Computed values

Within PBE, the (001) facet of FeSi-type OsSi (P2_13) (11.9 Å thick) is found to have a calculated band gap of 0.00 eV. Experiment gives bulk OsSi (cubic, P213) a band gap of 0.34 eV.
Neutral V_{Ga} in a sheet of ordered In0.5Ga0.5S (36-atom simulation cell, with respect to the elemental phases) was studied in PBE, where its defect formation enthalpy ΔHf equals 2.65 eV.
The (001) facet of CaMgSi (Pnma) (16.5 Å thick) was studied in PBEsol, where its CBM depth below vacuum equals 2.53 eV.
The (10-10) facet of B4 ZnO (11.2 Å thick) was studied in MACE-MPA-0+D3(BJ) (machine-learned potential), where its γ_surf equals 1.21 J/m2.
A sheet of r-BN (R3m) (1 layer) was studied in LDA, where its me* equals 0.92 mₑ.
Cd_{Ni} (site 1 of 3) in CaHfNi10 (P6/mmm) (10% Cd doping) was studied in revPBE (remark: doubtful), where its net magnetic moment of the simulation cell (spin only) equals 1.767 Bohr magnetons.
Within LDA, Hf4CN3 (Pm-3m) is found to have an atomic volume of 11.3 Å^3/atom.
The (100) facet of Pb2SnSe3 (Immm) (4.3 Å thick) was studied in PBE, where its calculated band gap equals 1.38 eV. Measurements on Pb2SnSe3 (alloy, Fm-3m) find a band gap of 0.1 eV (film, doped, 2 K, infrared Landau-level magneto-spectroscopy).